AlGaB2P4 (P-42m, no. 111)
functional: WC
calculated band gap: 0.58 eV

CuCl (I41/amd, no. 141)
functional: HSEsol
calculated band gap: 2.66 eV
measured: CuCl (zincblende, F-43m): band gap 3.4 eV

GeSi2 (P-3m1), -2% biaxial strain in the (0001) plane
functional: PBEsol
calculated band gap: 0.25 eV

NbWGe2Si2 (Cm), -2% biaxial strain in the (001) plane
functional: PBE+SOC
calculated band gap: 0.00 eV

MgHfTa2 (Pmm2), at 8 GPa
functional: LDA
calculated band gap: 0.00 eV

LaYO3 (P-3m1, no. 164), -1.5% biaxial strain in the (0001) plane
functional: PBEsol
calculated band gap: 3.92 eV

tetragonal PbTiO3 (P4mm), +0.8% uniaxial strain along [110]
functional: PBEsol
calculated band gap: 1.64 eV

Pd5AuSn2 (Amm2, no. 38), at 12 GPa
functional: PBEsol
calculated band gap: 0.00 eV

ordered In0.5Al0.5N (I-42d, no. 122), +2.4% biaxial strain in the (001) plane
functional: PBEsol+D3(BJ)
calculated band gap: 1.26 eV
measured: In0.5Al0.5N (alloy, wurtzite, P63mc): optical gap 2.56 eV (film, sputtered on sapphire, degenerate n-type 10^20-10^21 cm-3, Burstein-Moss shifted)

RbHgF3 (Pm-3m), +3% biaxial strain in the (001) plane
functional: HSE06@PBE
calculated band gap: 2.39 eV

HfTa3N4 (R-3m, no. 166), at 2 GPa
functional: PBEsol
calculated band gap: 0.00 eV

Ba2CdSnH8 (P4mm, no. 99)
functional: revPBE+D3
calculated band gap: 0.00 eV

NiAl (Pm-3m), on the lattice of PdAl
functional: PBEsol
calculated band gap: 0.00 eV
measured: unstrained NiAl (CsCl structure, Pm-3m): band gap 0 eV (metallic, no gap)

Ga2SeS (P3m1)
functional: HSE06@PBE
calculated band gap: 1.88 eV

Ni2Ge (P63/mmc, no. 194), at 6 GPa
functional: TPSS
calculated band gap: 0.00 eV

ordered W0.5Mo0.5S2 (P-6m2, no. 187), +1.5% biaxial strain in the (0001) plane
functional: optB88-vdW
calculated band gap: 0.66 eV
measured: unstrained W0.5Mo0.5S2 (alloy, P63/mmc): band gap 1.4 eV (photoluminescence at ambient conditions)